Li2SiO3 (Cmc21): calculated and measured properties

Volume
- calculated, SCAN: 9.7 Å³/atom
- calculated, DFT-LDA: 9.35 Å³/atom
- calculated, rigid-ion Morse (force field): 10.02 Å³/atom
- calculated, GGA-PBE: 10.12 Å³/atom
- calculated, r²SCAN: 9.75 Å³/atom
- calculated, PET-OMAD-S (machine-learned potential): 9.811 Å³/atom
- calculated, GGA-PBEsol: 9.827 Å³/atom
- calculated, HSE: 9.8 Å³/atom
- calculated, r²SCAN+rVV10: 9.645 Å³/atom
- calculated, r²SCAN+D3: 9.57 Å³/atom
- calculated, PET-OMat-S (machine-learned potential): 10.1 Å³/atom
- calculated, vdW-DF3-opt2: 9.83 Å³/atom
- calculated, PBE0: 9.8 Å³/atom
- calculated, optB88-vdW: 9.9 Å³/atom
- lab: 9.83 Å³/atom (298 K, diffraction)
- lab: 9.84 Å³/atom (diffraction)

Static dielectric constant
- calculated, PBE0: 6.2
- calculated, GGA-PBEsol: 6.288
- calculated, DFT-LDA: 6.046
- calculated, HSE: 6.2
- calculated, r²SCAN+rVV10: 6
- calculated, r²SCAN: 6.045
- lab: 6.7 (1 kHz to 10 MHz)

Density
- calculated, HSE: 2.54 g/cm³
- calculated, GGA-PBEsol: 2.534 g/cm³
- calculated, PBE0: 2.54 g/cm³
- calculated, r²SCAN: 2.55 g/cm³
- calculated, r²SCAN+D4: 2.58 g/cm³
- calculated, GGA-PBE: 2.46 g/cm³
- calculated, r²SCAN+rVV10: 2.58 g/cm³
- calculated, r²SCAN0: 2.6 g/cm³
- calculated, r²SCANh: 2.57 g/cm³
- calculated, DFT-LDA: 2.646 g/cm³
- lab: 2.52 g/cm³
- lab: 2.478 g/cm³ (orthorhombic)
- lab: 2.48 g/cm³
- lab: 2.54 g/cm³ (single crystal)

Formation energy
- calculated, r²SCAN+D4: -2.767 eV/atom
- calculated, r²SCAN: -2.734 eV/atom
- calculated, GGA-PBEsol: -2.616 eV/atom
- calculated, MS2: -2.587 eV/atom
- calculated, vdW-DF2: -2.788 eV/atom
- calculated, MACE-MPA-0 (a learned potential that was trained on PBE), at its own relaxed structure and not DFT's: -2.494 eV/atom
- calculated, SCAN: -2.762 eV/atom
- calculated, HSE: -2.634 eV/atom
- calculated, PW91: -2.528 eV/atom
- calculated, PBE0: -2.642 eV/atom
- calculated, rev-vdW-DF2: -2.662 eV/atom
- calculated, DFT-LDA: -2.833 eV/atom
- calculated, vdW-DF-cx: -2.604 eV/atom
- calculated, PET-OMATPES (a learned potential that was trained on r²SCAN), at its own relaxed structure and not DFT's: -2.747 eV/atom
- lab: -1648.1 kJ/mol, or -2.8469 eV/atom (formation enthalpy, 298 K)
- lab: -1649.5 kJ/mol, or -2.8493 eV/atom (formation enthalpy, orthorhombic, 298.15 K)